First-principles data

Within GGA-PBE, C3HfTi2 (space group I4/mmm, No. 139) is found to have a V/N of 11 A^3/atom.
Within GGA-PBEsol, Zn2GeHfO6 (space group R3) (-0.8% biaxial strain in the (0001) plane) is found to have a V/N of 11 A^3/atom.
Within GGA-PBE, AlN3Sc2 (space group P-3m1, No. 164) (-1.2% uniaxial strain along [0001]) is found to have a V/N of 10 A^3/atom.
GeSi7 (space group R3m) (-0.75% biaxial strain in the (0001) plane) was studied in GFN1-xTB (tight binding), where its V/N equals 22 A^3/atom.
Within GGA-PBEsol, Ba2HfTe4 (space group I4/mmm, No. 139) is found to have a V/N of 37 A^3/atom.
ScSbSeTe2 (space group R3m) (-3% biaxial strain in the (0001) plane) was studied in PBE+D3(BJ), where its V/N equals 27 A^3/atom.
hcp Pt (space group P63/mmc) was studied in r²SCAN, where its V/N equals 16 A^3/atom. Measurements on Pt (Fm-3m) find a volume of 15.09 Å³/atom (diffraction).
Within GFN1-xTB (tight binding), Sn3PbGe4Si4 (space group Cm) (-0.5% uniaxial strain along [010]) is found to have a V/N of 26 A^3/atom.
Ge3SnTe4 (space group C2/m, No. 12) was studied in r²SCAN, where its V/N equals 28 A^3/atom.
Within GGA-PBE, NbS5Ta (space group Amm2, No. 38) (at 1.5 GPa) is found to have a V/N of 24 A^3/atom.
Al2PtRh (space group P4/mmm, No. 123) was studied in DFT-LDA, where its V/N equals 14 A^3/atom.
Within WC, CuPt (space group P4/mmm, No. 123) (at 6 GPa) is found to have a V/N of 13 A^3/atom.